Computed values

Formula, Symmetry, System, expt., Functional, Remark, Result
Pb5SnSe6, P2/m, "Ag substituting for Pb (site 3 of 3), 1 in 10", -, PET-OMat-S (machine-learned potential), -, energy of substitution 1.18 eV
PtSnTe4, C2/m, "(100)-oriented surface, 5.5 Å film", -, r2SCAN, -, electron affinity (EA) 4.94 eV
TiHfS2Se2, P3m1, "Te replacing S (Te_S) (next to 3 Hf), 1 in 8", -, rVV10, -, energy of substitution 1.63 eV
chalcopyrite-type NaPN2, -, "(110)-oriented surface, 10.5 Å film", -, PBEsol, -, mean distance to the closest neighbouring atom 1.804 angstrom; slab thickness d between the centres of the outermost atoms 9.816 angstrom; separation of the closest pair of atoms 1.530 angstrom
SnCuO2, P4/nmm, "Li replacing Cu (Li_Cu), 25% Li", -, PBEsol, -, a-axis length 3.794 angstrom; c lattice constant 9.056 angstrom; ⟨d⟩ from the doped site to its 4 NNs 2.013 angstrom; relative change in volume per atom 2.900 %
rock-salt PbTe, Fm-3m, -, volume 29.18 Å³/atom (diffraction), r2SCAN, -, V/N 34.9 Å3/atom
GaInP2, Cm, -, -, r2SCAN, -, Voigt–Reuss–Hill shear modulus 43.91 GPa; Hill-averaged Young's modulus 110.6 GPa; Poisson's ratio (Voigt–Reuss–Hill average) 0.260; empirical Vickers hardness estimate 6.630 GPa; polycrystalline P-wave velocity 5.499 km s⁻¹; transverse acoustic velocity vT in polycrystalline form 3.132 km s⁻¹
YScInN3, I4mm, -, -, SevenNet-0 (machine-learned potential), without LO-TO splitting, highest Γ-point phonon frequency 522 cm^-1